Simulation summary

According to r²SCAN, MnPt₂ [Pnma] has a net magnetization of 0.00 μB/atom.
At the r²SCAN level, CaIrFeGe₂ [I-4m2] shows a net magnetization of 0.54 μB/atom.
At the r²SCAN level, Fe₃Rh₂ [P4/mmm] shows a net magnetization of 2.33 μB/atom. Experimentally, Fe0.6Rh0.4 (alloy) has a saturation moment per atom of 2.26 μB (0 K).
At the HSE06+SOC level, Na₃NpO₄ [Fmmm] shows a net magnetization of 0.21 μB/atom.
At the LDA+U level, CuFeO₂ [C2/m] shows a net magnetization of 0.00 μB/atom. Experiment gives CuFeO2 (delafossite, rhombohedral, R-3m) a saturation moment per atom of 1.25 μB (powder, in a saturating field, 8 K, pulsed-field magnetization).
According to PBEsol+SOC, MnAl [Pm-3m] (+2.4% biaxial strain in the (001) plane, other dimensions held) has a net magnetization of 0.95 μB/atom.
At the r²SCAN level, orthorhombic CaVO₃ shows a net magnetization of 0.20 μB/atom.
At the PBEsol level, L12 VPd₃ (biaxially strained by +0.5% in the (001) plane) shows a net magnetization of 0.31 μB/atom.